formula, space group, case, functional, result, lab value
B2NP, R3m, -, HSE06, calculated min. direct gap 2.384 eV, -
Ga₂S₂Te, "I4₁md, tetragonal", +1.5% biaxial strain parallel to (110), PBEsol, calculated min. direct gap 1.963 eV, -
Ga3BP4, Pmm2, -, HSE06, calculated min. direct gap 1.617 eV, -
HfSnO₄, "C2/m, monoclinic", -, PBEsol, calculated min. direct gap 3.039 eV, -
LaMoN₃, "Ama2, orthorhombic", -, HSE06, calculated min. direct gap 1.933 eV, -
Al₃AsSb₂, "Pmm2, orthorhombic", -, HSEsol, calculated min. direct gap 1.217 eV; hole effective mass (harmonic mean over directions) 0.294 m0, -
Na₄Au₂PAs, "Amm2, orthorhombic", -, HISS, calculated min. direct gap 0.961 eV; hole effective mass (harmonic mean over directions) 0.461 m0; modulus of rigidity (Hill average) 15.77 GPa; Young's modulus E in the Hill approximation 40.92 GPa; ν (Hill average) 0.297; longitudinal sound velocity vl (polycrystalline) 3.149 km s⁻¹, -
In₂AlGaP₂Sb₂, "Cm, monoclinic", -0.8% biaxial strain parallel to (010), HSE06, calculated min. direct gap 1.142 eV; E(ε) − E(0) 1.414 meV atom⁻¹; ⟨σ∥⟩ (tension positive) -1.051 GPa, -
In₂TiCl₆, "C2/m, monoclinic", -, HISS, calculated min. direct gap 2.380 eV, -
BeLi₂Br₄, "I4̄2m, tetragonal", -, LDA, calculated min. direct gap 4.796 eV, -
InAl₄SbAs₄, "Imm2, orthorhombic", +0.5% biaxial strain parallel to (001), sX-LDA, calculated min. direct gap 1.238 eV, -
K₂Mg₂Si₂O₇, "P3̄1m, trigonal", at 3 GPa, SCAN0, calculated min. direct gap 8.484 eV, -
KScPo₂, "P6₃/mmc, hexagonal", -, r²SCANh, calculated min. direct gap 1.977 eV, -
CaBi₂ZrO₆, "R3̄, rhombohedral", -, DD-RSH-CAM, calculated min. direct gap 4.707 eV, -
HfPt₂S₃Se₃, "Cm, monoclinic", -, HSE06+D3(BJ), calculated min. direct gap 1.501 eV; hole effective mass (harmonic mean over directions) 0.521 m0, -
CaIn₂O₄, "Cmcm, orthorhombic", +1.5% biaxial strain parallel to (100), r²SCAN, calculated min. direct gap 2.309 eV, "unstrained CaIn2O4 (Pnma): band gap = 3.2 eV (powder, approximate, RuO2-loaded photocatalyst)"
Pb4CdS3Se2, I4mm, "+2.25% biaxial strain in the (110) plane, other dimensions held", WC, calculated min. direct gap 0.631 eV, -
scheelite SrWO₄, -, -, HSE06, calculated min. direct gap 6.068 eV, -
Sr2Ca2SbBiO, I4mm, +2% uniaxial strain along [001], WC, calculated min. direct gap 0.878 eV, -
chalcopyrite MgSiN₂, -, at 20 GPa, mBJ, calculated min. direct gap 5.396 eV, "MgSiN2 (Pna21): smallest direct gap = 6.35 eV (film, optical transmittance)"
AlGa₂AsO₇, "Cm, monoclinic", -, HSE06, calculated min. direct gap 5.154 eV, -
Mg₂AlNbO₆, "Fm3̄m, cubic", -, LDA, calculated min. direct gap 1.643 eV, -
CdZn₃S₄, "R3m, rhombohedral", at 3 GPa, HSE06, calculated min. direct gap 2.795 eV, "Cd0.25Zn0.75S (alloy, P63mc): band gap = 3.2 eV (film, optical absorption)"
TiSiC₂, "P3m1, trigonal", at 3 GPa, DSH, calculated min. direct gap 1.909 eV, -